Simulation summary

compound	symmetry	system	theory	remark	maximum zone-center phonon frequency (no LO-TO splitting) [1/cm]	measured
ordered Cd0.5Zn0.5O	P3m1	-	PBE+D4	without LO-TO splitting	528	-
YLaSi2O7	C2	-	PBE	without LO-TO splitting	945	-
ZrO2	P42/nmc	under uniaxial strain of +2.4% in the [001] direction, other dimensions fixed	MACE-MPA-0 (machine-learned potential)	without LO-TO splitting	596	unstrained ZrO2 (tetragonal, P42/nmc): highest zone-centre phonon 648 cm⁻¹ (powder, Raman spectroscopy)
BN	P-6m2	+3% biaxial strain in the (0001) plane	rVV10	without LO-TO splitting	1167	unstrained BN (hexagonal, P63/mmc): highest zone-centre phonon 1370 cm⁻¹ (Lorentz oscillator parameters from literature infrared data)
ordered Ta0.25Nb0.75P	C2	-	PET-OMAD-S (machine-learned potential)	without LO-TO splitting	391	-
3R-CuRhO2	-	under biaxial strain of +1.2% in the (0001) plane	PBE	without LO-TO splitting	659	-
beta-TaNO	P21/c	-3.6% uniaxial strain along [001]	CHGNet 0.3.0 (machine-learned potential)	without LO-TO splitting	725	unstrained TaNO (P21/c): highest zone-centre phonon 835 cm⁻¹ (powder, Raman at ambient conditions)
ordered In0.4Al0.6P0.4As0.6	R3m	at 4 gigapascals	r²SCAN	without LO-TO splitting	456	-
V2Te3	R-3	-	PET-OMat-S (machine-learned potential)	without LO-TO splitting	221	-
ordered In0.5Al0.5Sb0.5As0.5	R3m	-	PET-MAD-S 1.6+D3(BJ) (machine-learned potential)	without LO-TO splitting	354	-
SrAg4PBi	R3m	-	SevenNet-0 (machine-learned potential)	without LO-TO splitting	204	-
Hf3RuN4	R-3m	-	PET-OMat-S (machine-learned potential)	without LO-TO splitting	560	-